formula	space group	functional	remark	result	measured
klockmannite copper(II) selenide	No. 194	r2SCAN	-	a 3.984 angstrom; cell length c 17.338 angstrom	a = 3.94, c = 17.25 Å (covellite type (B18))
rhombohedral Bi	R-3m	RPBE	-	a 4.598 angstrom; cell length c 12.833 angstrom	a = 4.55, c = 11.862 Å (α, rhombohedral, hexagonal axes)
GdIn3	Pm-3m	HSE06+D3	-	a 4.543 angstrom	a = 4.606 Å (powder, 297 K, X-ray diffraction)
skutterudite LaOs4Sb12	-	vdW-DF2	-	a 9.757 angstrom	a = 9.303 Å (X-ray diffraction)
wurtzite beryllium oxide	-	revPBE	-	a 2.729 angstrom; cell length c 4.431 angstrom	a = 2.7 Å (hP4)
rubidium hexafluorozirconate (Rb2ZrF6)	No. 164	r2SCAN	-	a 6.127 angstrom; cell length c 4.768 angstrom	a = 6.16, c = 4.82 Å (X-ray diffraction)
Sr4V2O4(Se2O5)(SeO3)4	No. 43	PBEsol	-	a 12.078 angstrom; cell parameter along the b axis 25.328 angstrom; cell length c 12.814 angstrom	a = 12.158, b = 25.161, c = 12.859 Å (296 K, diffraction, on the paper's own axes)
rock salt sodium chloride	No. 225	revPBE+D3	-	a 5.585 angstrom	a = 5.63 Å (NaCl type, 298 K)
Ba3V4O13	No. 15	r2SCAN+rVV10	-	a 15.972 angstrom; cell parameter along the b axis 8.837 angstrom; cell length c 10.128 angstrom; crystallographic angle β 113.03 degrees	a = 16.107, b = 8.949, c = 10.171 Å (powder XRD, on the paper's own axes)
C54 titanium disilicide	-	PBEsol	-	a 4.759 angstrom; cell parameter along the b axis 8.179 angstrom; cell length c 8.502 angstrom	a = 4.8, b = 8.27, c = 8.55 Å (quoted from Rosenkranz and Frommeyer, on the paper's own axes)
KInSe2	C2/c	vdW-DF2	it relaxed far from the starting structure	a 11.920 angstrom; cell parameter along the b axis 11.860 angstrom; cell length c 15.980 angstrom; crystallographic angle β 100.07 degrees	-
tetrahedrite Cu12Sb4S13	-	MS2	-	a 10.269 angstrom	a = 10.34 Å (tetrahedrite)
zircon-type lutetium orthovanadate	-	rev-vdW-DF2	-	a 7.048 angstrom; cell length c 6.233 angstrom	a = 7.024, c = 6.232 Å (zircon type)
vacancy-ordered double perovskite cesium tellurium bromide	No. 225	PBE	-	a 11.325 angstrom	a = 10.916 Å (single crystal, 293 K, single-crystal X-ray diffraction)
senarmontite (antimony(III) oxide)	-	RPBE	it relaxed far from the starting structure	a 13.162 angstrom	a = 11.16 Å (D6_1 (cubic), diffraction)
cadmium tin phosphide chalcopyrite	-	PBEsol	-	a 5.887 angstrom; cell length c 11.562 angstrom	a = 5.902, c = 11.514 Å (chalcopyrite)
Ba3Bi2TeO9	No. 165	vdW-DF-cx	-	a 6.205 angstrom; cell length c 14.717 angstrom	a = 6.183, c = 14.864 Å (diffraction)
B1 rubidium chloride	-	r2SCAN+rVV10	-	a 6.547 angstrom	a = 6.581 Å (diffraction)
1:2 ordered perovskite barium magnesium tantalate	-	BEEF-vdW	-	a 5.842 angstrom; cell length c 7.176 angstrom	a = 5.773, c = 7.094 Å (hexagonal perovskite, B-site ordered, ceramic, powder XRD)
chalcopyrite silver aluminium selenide	No. 122	vdW-DF3-opt2	-	a 5.983 angstrom; cell length c 11.001 angstrom	a = 5.968, c = 10.77 Å (chalcopyrite, 298 K)
CaCuP2O7	No. 14	revPBE+D3	-	a 5.254 angstrom; cell parameter along the b axis 8.059 angstrom; cell length c 13.258 angstrom; crystallographic angle β 112.39 degrees	-
titanium tin carbide MAX phase	-	HSEsol	-	a 3.117 angstrom; cell length c 13.660 angstrom	a = 3.163, c = 13.679 Å (211 MAX phase)
CaC2-type lutetium dicarbide	-	vdW-DF3-opt2	-	a 3.539 angstrom; cell length c 6.023 angstrom	a = 3.563, c = 5.964 Å (CaC2 type, 297 K, neutron diffraction)
beta-brass (CuZn)	Pm-3m	OFR2	-	a 2.903 angstrom	a = 2.951 Å (CsCl type (B2))
LaRu4P12	No. 204	SCAN	-	a 8.053 angstrom	a = 8.06 Å (filled skutterudite)
ceria (cerium dioxide)	-	r2SCANh	-	a 5.416 angstrom	a = 5.395 Å (fluorite, 0 K, quoted experiment)
KAsSe2	No. 9	revTPSS	-	a 7.859 angstrom; cell parameter along the b axis 11.013 angstrom; cell length c 12.696 angstrom; crystallographic angle β 106.92 degrees	-
NaTl-type LiIn	-	r2SCAN	-	a 6.831 angstrom	a = 6.801 Å (NaTl type, 300 K, neutron diffraction)
Pb5S2I6	C2/m	vdW-DF-cx	-	a 14.261 angstrom; cell parameter along the b axis 4.418 angstrom; cell length c 14.550 angstrom; crystallographic angle β 97.93 degrees	a = 14.338, b = 4.437, c = 14.552 Å (single crystal, single-crystal X-ray diffraction, on the paper's own axes)
tetragonal pentamolybdenum trisilicide	No. 140	HSE06	-	a 9.626 angstrom; cell length c 4.843 angstrom	a = 9.642, c = 4.909 Å
GdRh2Si2	No. 139	LAK	-	a 4.088 angstrom; cell length c 10.070 angstrom	a = 4.042, c = 9.986 Å (ThCr2Si2-type tetragonal, powder X-ray diffraction)
Cs2ZnSn3Se8	P212121	PBEsol	-	a 7.792 angstrom; cell parameter along the b axis 12.556 angstrom; cell length c 18.368 angstrom	a = 7.815, b = 12.653, c = 18.375 Å (293 K, diffraction, on the paper's own axes)